Simulation summary

Formula  Symmetry  Case  Functional  Remark  Result  experimental value
TiNbCo2Cu  Ama2  -  MACE-MPA-0 (machine-learned potential)  -  enthalpy of formation -0.16 eV atom⁻¹  -
AgCuAl2S4  I-42m  +0.5% biaxial strain in the (001) plane  SevenNet-l3i5 (machine-learned potential)  -  volume 20.2 Å³ per atom  -
Ru3Pd3Al5In  Cmm2  -  r2SCAN meta-GGA  -  volume 14.3 Å³ per atom  -
C30H12S4  P-1  -  rVV10  doubtful  direction-averaged hole mass mh (harmonic mean) 7.030 mₑ  -
Fe3CuPtNi7  Pmmm  -  r²SCAN+rVV10  -  enthalpy of formation -0.13 eV atom⁻¹  -
calcium hydride  P4/nmm  -  r2SCAN meta-GGA  -  volume 12.1 Å³ per atom  CaH2 (Pnma): volume 11.98 Å³/atom (diffraction)
Zn4SnGeO8  C2/m  -  SevenNet-l3i5+D3(BJ) (machine-learned potential)  -  enthalpy of formation -1.57 eV atom⁻¹  -
Mg5TaO6  C2/m  -  PET-OMat-S (machine-learned potential)  -  lowest zone-center optical phonon frequency (negative if imaginary) 159.0 cm⁻¹  -